hexagonal Gd2O3 (P-3m1), [0001] axis strained uniaxially by +2.4% by DFT-LDA -> net magnetization 2.80 μ_B/atom
Ge2V2Te5 (P-3m1), ordered P-3m1 structure with 29% unlike-atom pairs by rVV10 -> net magnetization 0.45 μ_B/atom
Cr3MoAs4 (P2/m) by rev-vdW-DF2 -> net magnetization 0.88 μ_B/atom
MnFeCo6Si8 (R3) by GGA-PBE -> net magnetization 0.14 μ_B/atom
Li7Mn4CoO12 (C2), +2% biaxial strain in the (001) plane, other dimensions held by DFT-LDA (remark: not the ground state) -> net magnetization 0.57 μ_B/atom
Ag2PbTiO4 (P-3m1), pressure: 4 GPa by HSE03 -> net magnetization 0.04 μ_B/atom
WFe2Al (Fm-3m) by r2SCAN meta-GGA (remark: not the ground state) -> net magnetization 0.24 μ_B/atom
bcc Fe (Im-3m) by GGA-PBE -> net magnetization 2.15 μ_B/atom [expt.: saturation moment per atom 2.22 μB (bulk)]
CdMnS2 (Cm), +2.4% strain along [100], no Poisson relaxation by DFT-LDA -> net magnetization 0.00 μ_B/atom
Ta5Ni4P4 (I4/m) by GGA-PBE -> net magnetization 0.00 μ_B/atom
MnNi2TiO6 (R3) by GGA-PBE -> net magnetization 0.10 μ_B/atom
Rb4CoVO6 (Amm2) by PBE+U -> net magnetization 0.00 μ_B/atom
L10 FePt (P4/mmm), under biaxial strain of +1.6% in the (001) plane, other dimensions fixed by GGA-PBE -> net magnetization 1.68 μ_B/atom [expt.: unstrained FePt (P4/mmm): net moment 1.7 μB/atom]
MnBiGaTe4, two-dimensional structure by RPBE -> net magnetization 0.65 μ_B/atom
BaFePO5 (C2) by r2SCAN meta-GGA -> net magnetization 0.21 μ_B/atom
rutile VO2 (P42/mnm) by RPBE -> net magnetization 0.33 μ_B/atom